Calculated properties

With MACE-MPA-0 (machine-learned potential), we obtain for CoNi₇Si₄ (P3̄m1) (at a pressure of 10 GPa) a volume of 10.4 A^3/atom.
With DFT (PBEsol), we obtain for SnGe₇ (P3m1) an a of 4.088 Å, a cell length c of 13.44 Å, a mass density of 5.353 g/cm3 and a mean NN distance of 2.481 Å.
Calculations on Ge₃Si₅ (P3m1) with PET-MAD-S 1.6 (machine-learned potential) yield a softest optical mode frequency at q = 0 (negative if unstable) of 68.20 cm^-1.
Calculations on PdNi (P6̄m2) (biaxial ε_∥ = +0.75%, (101̄0) plane) with DFT (PBEsol) yield a cell length c of 4.205 Å, a mass density of 10.64 g/cm3, a mean NN distance of 2.602 Å, a distance from palladium to the closest atom in its first coordination shell of 2.602 Å, a longest center-to-vertex distance in the Pd coordination polyhedron of 2.681 Å and a strain component in the direction normal to (101̄0) of -0.784 %.
With rev-vdW-DF2, we obtain for SbB₂N₃ (P6₃/mmc) a formation enthalpy of 1.30 eV/atom.
Calculations on PbSnP₂ (R3m) (biaxial ε_∥ = +4.5%, (0001) plane) with r²SCAN+D3(BJ) yield a strain energy E_s of 33.65 meV/atom and an average in-plane stress (tensile positive) of 3.656 GPa.
Calculations on ZrWN (Cm) with DFT (PBEsol) yield a formation enthalpy of -0.91 eV/atom.
With HSE06@PBE, we obtain for AlAs (biaxial ε_∥ = -3%, (001) plane) a calculated energy band gap of 1.89 eV. Experimentally, unstrained AlAs (F-43m) has a band gap of 2.16 eV.